Calculated properties

Experiment gives EuAuSb (P63/mmc) a volume of 26.70 Å³/atom (diffraction).
Q: What does AM05 give for EuAuSb (space group P6$_3$/mmc)?
A: The mean atomic volume is 25.4 Å^3/atom.

Task: estimate the r2SCAN0 result for ordered Ba$_{0.9}$Sr$_{0.1}$TiO$_3$ (space group P4).
Answer: mean atomic volume 12.6 Å^3/atom

As measured, FePS3 (C2/m) has a volume of 19.57 Å³/atom (diffraction).
Q: What does RPBE give for FePS$_3$ (space group C2/m)?
A: The mean atomic volume is 25.9 Å^3/atom.

Experimentally, SrCl2 (Fm-3m) has a volume of 28.30 Å³/atom (diffraction).
Task: estimate the HSE06 result for fluorite-type SrCl$_2$ (space group Fm$\bar{3}$m).
Answer: mean atomic volume 28.7 Å^3/atom

In experiments on Bi2ZnB2O7 (Pba2), the volume is 12.13 Å³/atom (293 K, diffraction).
Q: What does PBE+D3 give for bismuth zinc oxyborate (Bi₂ZnB₂O₇) (space group Pba2, no. 32)?
A: The mean atomic volume is 12.2 Å^3/atom.

In the lab, OsO2 (P42/mnm) shows a volume of 10.75 Å³/atom (diffraction).
Task: estimate the HSE06+D3 result for rutile OsO$_2$.
Answer: mean atomic volume 10.6 Å^3/atom

Experimentally, K2Au2SnS4 (P-1) has a volume of 26.85 Å³/atom (diffraction).
Task: estimate the vdW-DF3-opt2 result for K2Au2SnS4 (space group P-1).
Answer: mean atomic volume 26.5 Å^3/atom

Experiment gives TiPd (Pm-3m) a volume of 16.08 Å³/atom (diffraction).
Task: estimate the B3LYP result for B19 TiPd (space group Pmma).
Answer: mean atomic volume 16.1 Å^3/atom

In the lab, NaSbS2 (P-1) shows a volume of 23.95 Å³/atom (diffraction).
Q: What does vdW-DF-cx give for alpha-NaSbS$_2$?
A: The mean atomic volume is 23.6 Å^3/atom.

Experiment gives TmAu (Pm-3m) a volume of 21.73 Å³/atom (diffraction).
Task: estimate the LAK result for CsCl-type TmAu.
Answer: mean atomic volume 22.9 Å^3/atom

Measurements on OsSe2 (Pa-3) find a volume of 17.52 Å³/atom (diffraction).
Task: estimate the MACE-MPA-0 (a learned potential that was trained on PBE), at its own relaxed structure and not DFT's result for OsSe$_2$ (space group Pa$\bar{3}$).
Answer: mean atomic volume 17.9 Å^3/atom

Experimentally, Li2MoO4 (R-3) has a volume of 13.49 Å³/atom (150 K, diffraction).
Task: estimate the HSE06 result for phenakite-type Li$_2$MoO$_4$.
Answer: mean atomic volume 13.6 Å^3/atom

In experiments on Bi7O5F11 (C2), the volume is 14.85 Å³/atom (293 K, diffraction).
Q: What does r²SCAN give for Bi$_7$O$_5$F$_{11}$ (space group C2)?
A: The mean atomic volume is 14.9 Å^3/atom.

In the lab, Nb3Br8 (R-3m) shows a volume of 25.64 Å³/atom (diffraction).
Task: estimate the LAK result for Nb3Br8 (space group R-3m).
Answer: mean atomic volume 27.5 Å^3/atom

When Ni2Si (Pnma) is measured, the volume is 10.92 Å³/atom (diffraction).
Q: What does PBE give for Ni$_2$Si (space group Pnma)?
A: The mean atomic volume is 11.1 Å^3/atom.

Measurements on GaV4Se8 (F-43m) find a volume of 20.02 Å³/atom (diffraction).
Q: What does revTPSS give for lacunar spinel GaV$_4$Se$_8$ (space group F$\bar{4}$3m)?
A: The mean atomic volume is 20.0 Å^3/atom.

Q: What does vdW-DF3-opt2 give for D023 HfAl$_3$?
A: The mean atomic volume is 17.0 Å^3/atom.

Task: estimate the MS2 result for LuNi$_2$B$_2$C (space group I4/mmm).
Answer: mean atomic volume 10.3 Å^3/atom

In the lab, CsYCdSe3 (Cmcm) shows a volume of 30.91 Å³/atom (153 K, diffraction).
Task: estimate the MS2 result for CsYCdSe$_3$ (space group Cmcm).
Answer: mean atomic volume 31.7 Å^3/atom

Task: estimate the rVV10 result for Li2EuGeS4 (space group I-42m).
Answer: mean atomic volume 20.7 Å^3/atom

When KSb (P21/c) is measured, the volume is 37.95 Å³/atom (diffraction).
Q: What does r2SCANh give for KSb (space group P2$_1$/c)?
A: The mean atomic volume is 38.4 Å^3/atom.

Task: estimate the BEEF-vdW result for BSb (space group F$\bar{4}$3m).
Answer: mean atomic volume 18.6 Å^3/atom

Measurements on FeGa3 (P42/mnm) find a volume of 16.07 Å³/atom (diffraction).
Q: What does PBE+D3 give for FeGa$_3$ (space group P4$_2$/mnm)?
A: The mean atomic volume is 15.6 Å^3/atom.

Experiment gives Sb2Te3 (R-3m) a volume of 31.24 Å³/atom (diffraction).
Task: estimate the rVV10 result for α-Sb$_2$Te$_3$.
Answer: mean atomic volume 34.4 Å^3/atom

Task: estimate the HSEsol result for anglesite (PbSO4) (space group Pnma).
Answer: mean atomic volume 13.1 Å^3/atom

In experiments on YbPO4 (I41/amd), the volume is 11.52 Å³/atom (diffraction).
Q: What does B3LYP give for zircon-type YbPO$_4$?
A: The mean atomic volume is 11.9 Å^3/atom.

Experiment gives Cu2CdSiS4 (Pmn21) a volume of 19.24 Å³/atom (diffraction).
Task: estimate the r2SCAN+rVV10 result for wurtzite-stannite Cu$_2$CdSiS$_4$.
Answer: mean atomic volume 18.9 Å^3/atom

Task: estimate the vdW-DF-cx result for γ-TiAl (space group P4/mmm).
Answer: mean atomic volume 15.9 Å^3/atom

When Ag2Mo2O7 (P-1) is measured, the volume is 13.36 Å³/atom (diffraction).
Q: What does HSE06+D3 give for Ag$_2$Mo$_2$O$_7$ (space group P$\bar{1}$)?
A: The mean atomic volume is 13.2 Å^3/atom.

As measured, H4B2O4 (P21/c) has a volume of 8.98 Å³/atom (273 K, diffraction).
Q: What does PET-MAD (a learned potential that was trained on r2SCAN), at its own relaxed structure and not DFT's give for H4B2O4 (space group P21/c)?
A: The mean atomic volume is 8.9 Å^3/atom.

Experimentally, Ca4LaO(BO3)3 (Cm) has a volume of 13.01 Å³/atom (diffraction).
Q: What does BLYP give for Ca$_4$LaO(BO$_3$)$_3$ (space group Cm)?
A: The mean atomic volume is 13.6 Å^3/atom.

In the lab, Cr3Si (Pm-3n) shows a volume of 11.81 Å³/atom (diffraction).
Task: estimate the rev-vdW-DF2 result for A15 Cr$_3$Si.
Answer: mean atomic volume 11.3 Å^3/atom